Computed values

compound, space group, system, method, compression modulus [GPa], experiment
VIr4 intermetallic, I4/m, -, GGA-PBE, 323, -
LuScIr2, Fm-3m, -, GGA-PBE, 156, -
NiP2 (nickel diphosphide), Pnnm, -, r²SCAN, 153, -
LuNi intermetallic, I41/amd, -, r²SCAN, 95, -
Th3Ru4Os2P6 (thorium ruthenium osmium phosphide), I4/mmm, -, r²SCAN, 146, -
Gd2Ni5Cu8Al4, C2/m, -, r²SCAN, 137, -
TiP, P63/mmc, -, r²SCAN, 146, -
SrPtSi, P213, -, r²SCAN, 87, -
PbB2O3F2, P3, -, r2SCAN+rVV10, 80, -
GdAgAu intermetallic, Pnma, -, r²SCAN, 91, -
Pd2HgSn3 intermetallic, R3m, -, r²SCAN, 87, -
BeO (beryllium oxide), Fm-3m, -, r²SCAN, 261, "BeO (wurtzite, P63mc): bulk modulus = 220.1 GPa"
LiCr2B3, P63/mmc, -, r²SCAN, 225, -
scheelite-type barium tungstate, I41/a, -, r²SCAN, 63, "bulk modulus = 57 GPa (scheelite, powder x-ray diffraction under pressure)"
rock-salt calcium oxide, -, -, r²SCAN, 117, bulk modulus = 113 GPa
LiNiSi2 (lithium nickel silicide), Cmcm, -, r²SCAN, 118, -
CrB-type SrSi, Cmcm, -, r²SCAN, 47, -
La2Cu2Br (lanthanum copper bromide), P-6m2, no spin, r²SCAN, 47, -
NbBO4, I41/amd, -, r²SCAN, 279, -
Y2Te3 (yttrium(III) telluride), Fddd, -, r²SCAN, 33, -
ZrTi2Nb6 intermetallic, P-3m1, -, GGA-PBE, 143, -
Cd3As2 (cadmium arsenide), P42/nmc, -, r2SCAN+rVV10, 54, "Cd3As2 (tetragonal phase I, I41/acd): bulk modulus = 54 GPa (300 K, high-pressure powder XRD)"
WP (tungsten phosphide), P-6m2, -, GGA-PBE, 242, -
Zn2TiO4 (zinc orthotitanate), Imma, -, GGA-PBE, 154, "Zn2TiO4 (alloy, Fd-3m): bulk modulus = 162 GPa (synchrotron XRD in a diamond-anvil cell)"